Calculated properties

1. Au2 Li4 Si1 Sn1 (R3m): MACE-MPA-0 (machine-learned potential) bulk elastic modulus 66 GPa
2. Cd1 S1 (P63mc), on the lattice of CdSe: PBE bulk elastic modulus 27 GPa; vs lab value: unstrained Cd1 S1 (P63mc): bulk modulus = 64.3 GPa
3. WSe2 (R3m), on the lattice of WS2: rev-vdW-DF2 bulk elastic modulus 116 GPa; vs lab value: unstrained WSe2 (P63/mmc): bulk modulus = 72 GPa
4. TaW (Pm-3m): LDA bulk elastic modulus 281 GPa
5. C1 O4 Si1 (F-43m): PBE bulk elastic modulus 178 GPa
6. N6 Sc5 Y1 (C2/m): PBEsol bulk elastic modulus 203 GPa
7. rhombohedral graphite (C), started as R-3m (form 2): rev-vdW-DF2 bulk elastic modulus 159 GPa; vs lab value: C (diamond, Fd-3m): bulk modulus = 440 GPa
8. As2 Ni1 (C2/c): LDA bulk elastic modulus 99 GPa
9. InGaSe3 (R32), on the lattice of InGaS3: PBEsol bulk elastic modulus 136 GPa
10. Ge9 Sn1 (Imm2): GFN1-xTB (tight binding) bulk elastic modulus 69 GPa
11. La1 Na1 Te2 (R-3m): MACE-MPA-0+D3(BJ) (machine-learned potential) bulk elastic modulus 28 GPa
12. Mo3 S8 W1 (Imm2): MACE-MPA-0+D3(BJ) (machine-learned potential) bulk elastic modulus 74 GPa
13. CsCl-type AlNi: CHGNet 0.3.0 (machine-learned potential) bulk elastic modulus 159 GPa; vs lab value: bulk modulus = 158 GPa
14. fluorite-type PtSn2 (Fm-3m): PBE bulk elastic modulus 92 GPa
15. As3 Tl4 (R-3m): PET-OMat-S (machine-learned potential) bulk elastic modulus 31 GPa
16. In2GaP3 (P3m1): GFN1-xTB (tight binding) bulk elastic modulus 70 GPa